1. B6N5P in P-6m2, under 2 GPa: LDA computed smallest valence-to-conduction band gap at the same k-point 0.157 eV
2. FeS, 2D form, fixed FeSe cell: SevenNet-0 (machine-learned potential) lowest zone-centre optic mode frequency (negative when imaginary) 158.9 cm⁻¹
3. baddeleyite (O2Zr): SevenNet-l3i5+D3(BJ) (machine-learned potential) mean atomic volume 12.0 A^3/atom [experimental value: volume 11.72 Å³/atom (diffraction)]
4. EuB2S4 in P21/c: PBE+U mean atomic volume 19.1 A^3/atom [experimental value: volume 18.42 Å³/atom (diffraction)]
5. Ga2RhRu in P4/mmm: PBEsol D_calc 10.70 g cm⁻³, avg. NN distance rNN 2.587 angstrom, cell parameter a 4.213 angstrom, unit cell dimension c 3.004 angstrom, average Ga-site bond length (8 nearest neighbors) 2.587 angstrom
6. Ga2In2P3Sb in Amm2, under biaxial strain of +2% in the (010) plane: LAK computed smallest valence-to-conduction band gap at the same k-point 0.226 eV
7. Hf3O8Sn in P-43m, under 2.5 GPa: LDA mean atomic volume 10.5 A^3/atom
8. L12 Cu3Pd in Pm-3m, starting from P4/mmm structure 2: PBE density of electronic states g(E) within roughly 0.2 eV on either side of the Fermi level 0.369 states/eV per atom, relative energy E_rel vs. the P4/mmm (form 1) polymorph 3.14 meV per atom
9. IrMnCoSi in F-43m: PBE (remark: doubtful) density of electronic states g(E) within roughly 0.2 eV on either side of the Fermi level 0.254 states/eV per atom, DOS spin polarization near EF 99.74 %
10. ordered Ga0.5Al0.5Sb in Cm, +3% uniaxial deformation along [010]: PET-OMat-S+D3(BJ) (machine-learned potential) mean atomic volume 29.4 A^3/atom
11. ordered PdGe0.5Si0.5 in P2_1/m: PBE mean atomic volume 15.9 A^3/atom
12. AlGaInO6Sc in R3, +3% uniaxial deformation along [0001]: PBE mean atomic volume 11.1 A^3/atom
13. O2SnZn in P4mm: PBE+D3(BJ) (remark: doubtful: the cell is unstable against strain in DFT) C11 90.60 GPa, C12 83.84 GPa, C13 9.66 GPa, C33 20.53 GPa, C44 -5.17 GPa
14. TaNb2C3 in P-3m1, +2.4% uniaxial strain along [0001]: PET-MAD-S 1.6 (machine-learned potential) mean atomic volume 11.4 A^3/atom
15. ordered W0.5Mo0.5N in P-6m2, under biaxial strain of +1% in the (0001) plane: PBE mean atomic volume 10.4 A^3/atom
16. ordered Sn0.25Si0.75O2 in Immm: rigid-ion Morse (force field) frequency of the highest optical mode at Γ in the computed cell 1022 cm⁻¹, energy difference ΔE with respect to the Cmmm ordered configuration -2.950 meV per atom
17. Y2ZrN2S2 in P-6m2: PBE E_form -1.47 eV/atom
18. wurtzite AlSb in P63mc, -1.5% biaxial strain in the (0001) plane: HSE06@PBE computed smallest valence-to-conduction band gap at the same k-point 1.821 eV [experimental value: unstrained AlSb (F-43m): smallest direct gap 2.22 eV (300 K, optical)]
19. ordered Cd0.5Zn0.5Te in R3m, under biaxial strain of +1% in the (0001) plane: PBE+rVV10L computed smallest valence-to-conduction band gap at the same k-point 0.576 eV
20. Ag2Cd3Cu7 in P-4m2, fixed Au3Ag2Cu7 cell: WC (remark: doubtful) density of electronic states g(E) within roughly 0.4 eV on either side of the Fermi level 0.304 states/eV per atom
21. ordered Sn0.25Si0.75 in P-4m2, fixed Si3Ge cell: GFN1-xTB (tight binding) lowest zone-centre optic mode frequency (negative when imaginary) 27.40 cm⁻¹
22. NbW2ReS8 in Pmm2, -2.4% biaxial strain in the (010) plane: r2SCAN+D3(BJ) cell parameter a 3.158 angstrom, b lattice parameter 12.05 angstrom, unit cell dimension c 5.421 angstrom, D_calc 7.274 g cm⁻³, avg. NN distance rNN 2.391 angstrom, shortest W–neighbor distance in the first coordination shell 2.391 angstrom
23. LiNb in Pm-3m: PBEsol density of electronic states g(E) within roughly 0.2 eV on either side of the Fermi level 0.639 states/eV per atom, avg. Fermi velocity vF 4.913 10⁵ m/s
24. TaWTe4 in P-6m2, -1% biaxial strain in the (0001) plane: rev-vdW-DF2 (0001) out-of-plane strain 0.539 %